First-principles data

We ran HSE06 on cubic HfFeRhAl (1 1 0) in F$\bar{4}$3m (slab thickness = 4.3 Å) and found that its net magnetization is 0.44 Bohr magnetons per atom.
When tetragonal Fe$_{7}$Si (1 0 0) in I4/mmm (slab thickness = 9.8 Å) is calculated with LDA, the net magnetization is 1.78 Bohr magnetons per atom.
We ran r2SCAN+rVV10 on triclinic Cs$_{4}$Cu$_{3}$NiAs$_{4}$ in P1 and found that its net magnetization is 0.13 Bohr magnetons per atom.
When matlockite-type gadolinium oxide chloride (1 0 0) (slab thickness = 9.7 Å) is calculated with PBEsol, the net magnetization is 2.33 Bohr magnetons per atom.
When a thin film exposing the (10$\bar{1}$0) face of SrLaIn (roughly 10 Å in thickness, outermost La sites occupied by Nd) is calculated with PBEsol (remark: doubtful), the net magnetization is 0.75 Bohr magnetons per atom.
When tetragonal RuFe$_{2}$Al$_{3}$ (1 1 0) in P4/mmm (slab thickness = 4.1 Å) is calculated with HSE06, the net magnetization is 0.89 Bohr magnetons per atom.
We ran EV93 on tetragonal Co$_{3}$Si (1 0 0) in I4/mmm (slab thickness = 5.3 Å) and found that its net magnetization is 0.97 Bohr magnetons per atom.
When rhombohedral Pd$_{3}$Ni$_{4}$ in R3m is calculated with r²SCAN, the net magnetization is 0.61 Bohr magnetons per atom.
When PuCoC2 in Amm2 is calculated with r²SCAN, the net magnetization is 1.20 Bohr magnetons per atom.
We ran PBEsol on CaIrO3 in R-3 and found that its net magnetization is 0.13 Bohr magnetons per atom. As measured, CaIrO3 (Cmcm) has a saturation moment per atom of 0.008 μB (polycrystal, 5 K, SQUID magnetometry).
We ran PBEsol on a thin film exposing the (10$\bar{1}$0) face of Mn$_{3}$Cu$_{4}$Ge$_{2}$ (≈12-Å-thick layer, indices in the ordered crystal's lattice basis) and found that its net magnetization is 1.08 Bohr magnetons per atom.
When monoclinic TiBrClI in P2$_{1}$/m is calculated with HSE06+D3(BJ) (remark: doubtful: the cell's symmetry or starting geometry may have kept it from a lower structure), the net magnetization is 0.06 Bohr magnetons per atom.
When the (10-10) surface of IrNi in R-3m (3.8 Å film) is calculated with PBEsol, the net magnetization is 0.47 Bohr magnetons per atom.
When rhombohedral Fe$_{3}$Co$_{3}$Ni (11$\bar{2}$0) in R3m (slab thickness = 6.2 Å) is calculated with PBEsol, the net magnetization is 2.00 Bohr magnetons per atom.
We ran rMS-RPBEl on orthorhombic Pt$_{5}$NiCu$_{6}$ (0 0 1) in Immm (slab thickness = 11.4 Å) and found that its net magnetization is 0.09 Bohr magnetons per atom.
When hexagonal TiVC$_{2}$ (11$\bar{2}$0) in P6$_{3}$/mmc (slab thickness = 7.4 Å) is calculated with PBEsol, the net magnetization is 0.13 Bohr magnetons per atom.
We ran r²SCAN on tetragonal CrMnRh$_{6}$ in P4/mmm and found that its net magnetization is 0.59 Bohr magnetons per atom.
We ran HSE06 on monoclinic Fe$_{5}$Rh (1 0 0) in C2/m (slab thickness = 4.3 Å) and found that its net magnetization is 2.85 Bohr magnetons per atom.
We ran LDA on a nanosheet of orthorhombic InCrS$_{3}$ in Cmc2$_{1}$ (thickness of 2 layers) and found that its net magnetization is 0.60 Bohr magnetons per atom.
When trigonal Fe$_{7}$Co$_{2}$ in P$\bar{3}$m1 is calculated with vdW-DF2, the net magnetization is 2.36 Bohr magnetons per atom.
We ran SOGGA on cubic Sc$_{2}$CoGa (1 1 0) in Fm$\bar{3}$m (slab thickness = 6.8 Å) (remark: not the ground state) and found that its net magnetization is 0.09 Bohr magnetons per atom.
When tetragonal Fe$_{2}$Al (0 0 1) in I4$_{1}$/amd (slab thickness = 5.6 Å) is calculated with LDA, the net magnetization is 1.37 Bohr magnetons per atom.
We ran GAM on Ba2Co5Ge4 in C2/m and found that its net magnetization is 0.21 Bohr magnetons per atom.
We ran PBEsol on the (110) surface of Hf3MnN in Cmcm (12.4 Å film) and found that its net magnetization is 0.12 Bohr magnetons per atom.